DFT results

Within SevenNet-l3i5 (machine-learned potential), HfTiSn2S4Se4 (P1) (remark: doubtful: it includes the strain energy of another functional's geometry) is found to have a ΔE_mix vs. Cm TiSnS2Se2 and Cm HfSnS2Se2 of 3.128 meV atom⁻¹. Within PBEsol, HfCaF6 (C2/m) is found to have a cell volume per atom of 19.1 A^3/atom. Ni4AgAl5 (P4/mmm) was studied in HSE03, where its cell volume per atom equals 12.7 A^3/atom. Within vdW-DF3-opt2, AlGaInSb3 (Cmc2_1) (remark: doubtful: the gap is so narrow that the bands may be crossed or inverted) is found to have a computed band gap of 0.04 eV. CdPd6Hf (P4/mmm) (lattice parameters set to HfPd6In values) was studied in PET-OMat-S (machine-learned potential) (remark: without LO-TO splitting), where its highest-frequency Γ mode without LO–TO splitting equals 187 cm-1. InScS2 (P6_3/mmc) ((0001) biaxial strain, ε = -3%) was studied in HSE06, where its strain perpendicular to the (0001) plane equals 1.398 %. NbRb2CsSe3Te (Cm) was studied in LDA, where its cell volume per atom equals 35.6 A^3/atom. K3H3Br2ClI3 (P1) was studied in HSE06 (remark: doubtful: it includes the strain energy of another functional's geometry), where its ΔE_mix vs. Pm KHClI and Pm KHBrI equals 0.066 meV atom⁻¹. CaAgSb (P63mc) was studied in HSE06, where its computed smallest direct gap equals 1.093 eV. Ag2Al2TeS3 (C2) was studied in PBEsol, where its computed smallest direct gap equals 1.416 eV. Within r2SCAN, Al5As2Sb3 (R3m) is found to have a cell volume per atom of 26.8 A^3/atom. Within LDA, CuTlSe2 (I-42d) is found to have a cell volume per atom of 25.1 A^3/atom. As measured, CuTlSe2 (I-42d) has a volume of 24.81 Å³/atom (diffraction). SrRaSTe (R3m) (+3% [0001] uniaxial strain, lateral dimensions fixed) was studied in B3LYP, where its computed band gap equals 2.98 eV. Within PBEsol, Sn2Al3PtCa3 (P-62m) is found to have an isotropic shear modulus μ (Hill approximation) of 43.24 GPa, a Hill-averaged Young's modulus of 106.5 GPa, an elastic tensor component C11 of 105.8 GPa, an elastic tensor component C12 of 37.61 GPa, an elastic tensor component C13 of 47.59 GPa and an elastic tensor component C33 of 122.8 GPa. Within HSE06, GaPt2Zr2Sb (I-42d) (+1.6% uniaxial deformation along [110]) is found to have a computed band gap of 1.33 eV. Within r2SCAN, MgSnHg2S4 (I-42m) is found to have a hole effective mass mh* harmonically averaged over directions of 0.705 m_e.